Q: What does DFT-r2SCAN give for a (110)-oriented surface of fluorite-type PtIn2?
A: The E_surf is 0.97 J m-2.

Q: What does DFT-HSE06 give for the strontium calcium magnesium phosphide SrCaMgP2 in Cmc2_1?
A: The calculated lowest direct bandgap is 2.09 eV and the calculated E_gap with SO coupling is 1.82 eV.

Q: What does r²SCAN+rVV10 give for In2TeS2 in I4_1md?
A: The mean atomic volume is 31.0 Å3/atom.

Task: estimate the DFT-r2SCAN result for SrLa3MgAlO8 in Amm2.
Answer: crystal density 6.17 g/cm3, energy relative to competing phases 5 meV/atom and E_coh per atom 6.43 eV/atom

Task: estimate the DFT-r2SCAN result for the (0001) surface of GeSi7 in R3m (remark: may be polar).
Answer: E_surf 1.62 J m-2

Task: estimate the derived from DFT (r²SCAN) result for Ti3O3N2 in Cmcm.
Answer: starting DFT (r2SCAN) gap for G0W0 1.90 eV

Task: estimate the derived from DFT (r²SCAN) result for Cu2HgSiS4 in Pmn2_1.
Answer: starting DFT (r2SCAN) gap for G0W0 0.76 eV

Q: What does DFT-r2SCAN give for a (211)-oriented surface of tantalum nickel carbide Ta4Ni2C in Fd-3m (spin-paired calculation)?
A: The E_surf is 3.11 J m-2.

Q: What does AFQMC on cohesion (against r²SCAN+rVV10) give for HgCdSeS in R3m?
A: The AFQMC correction to the cohesive energy is -0.11 eV/atom.

Q: What does DFT-r2SCAN give for thallium bismuth sulfide in R-3m?
A: The modulus of rigidity is 24 GPa and the Young's modulus E is 61 GPa.

Q: What does DFT-HSE06 give for double perovskite Sr2ZnTeO6 in I4/m?
A: The calculated lowest direct bandgap is 3.56 eV and the calculated E_gap with SO coupling is 3.51 eV.
In the lab, Sr2ZnTeO6 (C2/m) shows a band gap of 4.14 eV (powder, 298 K, diffuse reflectance).

Q: What does DFT-r2SCAN give for a (001)-oriented surface of strontium bismuth vanadium oxide SrBi6V4O20 in P-1?
A: The IP is 5.67 eV.